DFT results

- monoclinic ordered Hf0.75Ti0.25S0.5Se1.5 (space group C2), sheet, number of layers: 1: PET-OMAD-S+D3(BJ) (machine-learned potential) formation energy per atom -1.2 eV atom⁻¹
- Ni2Zr2Ge3 (space group Cmcm): r2SCAN formation energy per atom -0.7 eV atom⁻¹
- rhombohedral Au3Zn (space group R-3m): r2SCAN formation energy per atom -0.1 eV atom⁻¹
- Na3WO3F3 (space group R3): PBEsol formation energy per atom -2.5 eV atom⁻¹
- M-type yttrium orthotantalate: MS2 (remark: doubtful: it includes the strain energy of another functional's geometry) formation energy per atom -3.4 eV atom⁻¹; vs experimental value: formation enthalpy = -2067 kJ/mol (powder, 298 K, oxide melt solution calorimetry)
- rhombohedral Pt3Te8 (space group R-3): r2SCAN formation energy per atom -0.3 eV atom⁻¹
- RuCo5Ni4 (space group Pm): MACE-MPA-0 (machine-learned potential) formation energy per atom 0.1 eV atom⁻¹
- monoclinic ordered Cu2HgSnSe0.5S0.5Te3 (space group Cm): rMS-RPBEl (remark: doubtful: it includes the strain energy of another functional's geometry) formation energy per atom -0.1 eV atom⁻¹
- orthorhombic Pt3PdNi2Si6 (space group Pmm2): SOGGA formation energy per atom -0.7 eV atom⁻¹
- orthorhombic YBiO2Se (space group Cmcm): SevenNet-l3i5 (machine-learned potential) formation energy per atom -2.0 eV atom⁻¹
- monoclinic BaScAgSe3 (space group P2_1/m): r2SCAN formation energy per atom -1.7 eV atom⁻¹
- monoclinic HfPtSe3Te (space group C2/m), sheet, number of layers: 1: r²SCAN+D3(BJ) formation energy per atom -0.7 eV atom⁻¹